Simulation summary

When chalcopyrite lithium thioindate (I4̄2d) (spin polarization neglected) is calculated with r2SCAN+rVV10, the atomic volume is 22.5 Å³/atom. In experiments on LiInS2 (Pna21), the volume is 22.43 Å³/atom (diffraction).
When orthorhombic Al₂Sr₃Ge₂ (Immm) is calculated with r2SCAN meta-GGA, the total magnetic moment per atom is 0.00 μB per atom.
When orthorhombic Ag₂Tl₂GeTe₄ (Fmm2) is calculated with HSE06 with spin-orbit coupling, the minimum direct gap minus fundamental gap from HSE06 with spin-orbit coupling is 0.20 eV, the SOC-induced band gap narrowing (HSE06) is 0.17 eV and the HSE06 band gap without SOC is 0.53 eV.
We ran r2SCAN meta-GGA on monoclinic AlDy₇S₅ (C2/m) and found that its mass density is 7.35 g/cc, its energy relative to the most stable decomposition products is 66 meV per atom and its DOS(EF) is 0.40 per eV per atom.
We ran r2SCAN meta-GGA on tetragonal Ni₅FeP (101) (P4/mmm) and found that its WF is 4.33 eV.
We ran DFT-LDA on orthorhombic strontium zirconium selenide (Pnma) (compare: mixture) and found that its DFT-LDA atomic volume is 24.11 Å³/atom and its LDA-calculated formation enthalpy ΔHf at 0 K is -1.660 eV atom⁻¹.
We ran r2SCAN+rVV10 on gray selenium and found that its atomic volume is 27.0 Å³/atom. Measurements on it find a volume of 27.26 Å³/atom (diffraction).
When tetragonal Ni₄Ti₄Ge₇ (I4/mmm) is calculated with r2SCAN meta-GGA, the shear modulus is 86 GPa and the Young's modulus is 220 GPa.
We ran HSE06 hybrid DFT on rhombohedral Ge₄As₂Te₇ (R3̄m) and found that its calculated Eg^dir is 0.44 eV and its calculated SOC-corrected band gap is 0.19 eV.
We ran r2SCAN+U on Pb4BiFeTi4O15 (Cmm2) and found that its largest site-resolved magnetic moment is 3.77 μB, its magnetization is 0.00 T and its energy of the lowest non-ferromagnetic order relative to the ferromagnetic state is -19 meV per magnetic atom.
We ran r2SCAN+U on triclinic Fe₂GeO₅ (P1̄) and found that its atomic volume is 11.1 Å³/atom.
We ran r2SCAN+rVV10 on InMo3Te3 (P63/m) and found that its formation energy from the elements is -0.28 eV atom⁻¹.
We ran r2SCAN meta-GGA on rhombohedral Sr₃Rb₂I₈ (R3̄m) and found that its formation energy from the elements is -1.89 eV atom⁻¹.
We ran r2SCAN meta-GGA on cubic Ni₅Nb (F4̄3m) and found that its formation energy from the elements is -0.18 eV atom⁻¹.
We ran r2SCAN meta-GGA on tetragonal Al₅FeHf (P4/mmm) and found that its calculated Eg is 0.00 eV.
When Ca2GaGeN (P21/m) is calculated with HSE06 hybrid DFT, the calculated Eg^dir is 1.29 eV.